Computed values

Ti$_{2}$As (space group I4/mmm) was studied in rev-vdW-DF2 (remark: doubtful: it includes the strain energy of another functional's geometry), where its formation energy equals -0.86 eV/atom.
Within HSE12s, Zr2Te (space group P-3m1) is found to have a softest optical mode frequency at q = 0 (negative if unstable) of 138.7 cm-1.
Within r2SCAN meta-GGA, ReIr$_{5}$ (space group Cmmm) (ε$_{biax}$ = -1.5% in the (001) plane) is found to have a softest optical mode frequency at q = 0 (negative if unstable) of 112.2 cm-1.
Within HSE06 hybrid DFT, AuAlS$_{2}$ (space group P2/c) (uniaxial strain ∥ [001]: +2.25%, transverse dimensions constant) is found to have a softest optical mode frequency at q = 0 (negative if unstable) of 45.46 cm-1.
Within r2SCAN meta-GGA, AlPbO3 (space group P-31m) (+1% uniaxial strain along [11-20]) is found to have a cell volume per atom of 15.0 Å³/atom.
Within r2SCAN+D3(BJ)-ATM+SOC, ordered CaTe$_{0.25}$Se$_{0.75}$ (space group R$\bar{3}$m) is found to have an average electron effective mass of 0.38 m_0.
MgZn$_{2}$SSe$_{2}$ (space group I$\bar{4}$m2) was studied in BEEF-vdW (remark: without LO-TO splitting), where its highest optical phonon frequency at Γ equals 323 cm-1.
Within HSE06 hybrid DFT, Ba$_{2}$Ca$_{2}$Sb$_{2}$O (space group I4/mmm) is found to have a calculated lowest direct band-gap energy E$_{dir}$ of 1.016 eV.
ZnAu$_{2}$Al (space group P6$_{3}$/mmc) was studied in r2SCAN meta-GGA, where its crystal density equals 11.81 g cm⁻³, its mean NN distance equals 2.665 Å, its unit-cell parameter a equals 4.323 Å, its c equals 8.445 Å and its ⟨d$_{NN}$⟩ (Zn site, 8-fold coordination) equals 2.848 Å.
Within HISS, RbAu$_{3}$Si (space group R3m) (ε$_{biax}$ = +1% in the (11$\bar{2}$0) plane) is found to have a calculated lowest direct band-gap energy E$_{dir}$ of 0.265 eV, a strain energy of 1.363 meV per atom and a mean in-plane stress (negative in compression) of 0.931 GPa.
Within DFT (PBEsol), NaLiAgP (space group F$\bar{4}$3m) (remark: without LO-TO splitting) is found to have a highest optical phonon frequency at Γ of 289 cm-1.
ordered HgSe$_{0.5}$Te$_{0.5}$ (space group Pmc2$_{1}$) was studied in PET-OMat-S (machine-learned potential), where its formation energy equals -0.17 eV/atom.
Within r2SCAN0, HgTe (space group P3221) (+3.6% shear strain between [11-20] and [0001]) is found to have a calculated lowest direct band-gap energy E$_{dir}$ of 2.178 eV. Experiment gives unstrained HgTe (F-43m) a band gap of 0 eV (a semimetal, at an unstated temperature).
Within HSE06 hybrid DFT, Nb$_{2}$Ru$_{5}$Ir (space group Amm2) is found to have a calculated energy band gap of 0.00 eV.
Al$_{4}$SnSiS$_{2}$ (space group I$\bar{4}$) was studied in DFT-LDA, where its softest optical mode frequency at q = 0 (negative if unstable) equals 89.75 cm-1.
Within HSE12s, La2InGa3Al4 (space group Amm2) (+0.8% uniaxial strain along [001]) is found to have a calculated energy band gap of 0.00 eV.
CrPt$_{5}$ (space group P$\bar{6}$2m) was studied in HSE06 hybrid DFT (remark: not the ground state), where its cell volume per atom equals 15.1 Å³/atom.
Within rVV10, Ca2HgNAs (space group P4/mmm) is found to have a cell volume per atom of 21.2 Å³/atom.
Within HSE06 hybrid DFT, SrLa$_{2}$Se$_{2}$F$_{4}$ (space group I4/mmm) is found to have a calculated lowest direct band-gap energy E$_{dir}$ of 2.219 eV.
Within DFT (PBEsol), Cd$_{5}$MgS$_{5}$Se (space group P3m1) is found to have a cell volume per atom of 24.9 Å³/atom.
Cd$_{2}$Mg$_{3}$ZnS$_{2}$Se$_{4}$ (space group P1) was studied in DFT (PBEsol), where its speed of sound (longitudinal, polycrystalline) equals 4.345 km/s, its transverse sound velocity v$_{t}$ of the polycrystalline aggregate equals 2.063 km/s and its θ$_{D}$ from elastic constants equals 236.6 K.
RbAg$_{2}$H$_{3}$ (space group Immm) was studied in r2SCAN meta-GGA, where its cell volume per atom equals 15.2 Å³/atom.
Ge$_{5}$SSe$_{2}$Te$_{2}$ (space group R$\bar{3}$m) was studied in DFT (PBEsol), where its formation energy equals -0.17 eV/atom.
scandium sesquitelluride (Sc$_{2}$Te$_{3}$) (space group C2/c) (P = 2 GPa) was studied in r2SCAN meta-GGA, where its unit-cell parameter a equals 7.118 Å, its b-axis length equals 12.27 Å, its c equals 7.042 Å, its crystal density equals 5.415 g cm⁻³, its mean NN distance equals 2.881 Å and its shortest bond length from Te to its first coordination sphere equals 2.874 Å. In the lab, Sc2Te3 (phase not stated) at ambient pressure shows a density of 5.29 g/cm³.
SrMgZn2H8 (space group Cmmm) was studied in HSE06 hybrid DFT, where its cell volume per atom equals 11.2 Å³/atom.
Within r2SCAN meta-GGA, NbCo$_{2}$Cu (space group Fm$\bar{3}$m) (ε$_{biax}$ = -1.5% in the (001) plane) is found to have a softest optical mode frequency at q = 0 (negative if unstable) of 205.4 cm-1.
Within r2SCAN meta-GGA, ordered Hf$_{0.5}$Zr$_{0.5}$N (space group R$\bar{3}$m) is found to have a formation energy of -1.92 eV/atom.
Within DFT (PBEsol), ZrRuCoP$_{2}$ (space group I$\bar{4}$m2) (remark: without LO-TO splitting) is found to have a highest optical phonon frequency at Γ of 514 cm-1.
BaPtNi (space group Imma) was studied in r2SCAN meta-GGA, where its unit-cell parameter a equals 5.496 Å, its b-axis length equals 5.614 Å, its c equals 7.628 Å, its crystal density equals 11.04 g cm⁻³, its mean NN distance equals 2.876 Å and its avg. distance from Ba to its 16 NNs equals 3.262 Å.
CsZnBiF$_{6}$ (space group P312) was studied in r2SCAN+D4, where its calculated lowest direct band-gap energy E$_{dir}$ equals 5.227 eV.
InGeGaTe$_{3}$ (space group I4mm) (ε$_{biax}$ = +2% in the (100) plane) was studied in r2SCAN meta-GGA, where its softest optical mode frequency at q = 0 (negative if unstable) equals -83.05 cm-1.
Within DFT (PBEsol), FeBe$_{3}$ (space group P4/mmm) (remark: not the ground state) is found to have a total magnetic moment per atom of 0.00 Bohr magnetons per atom.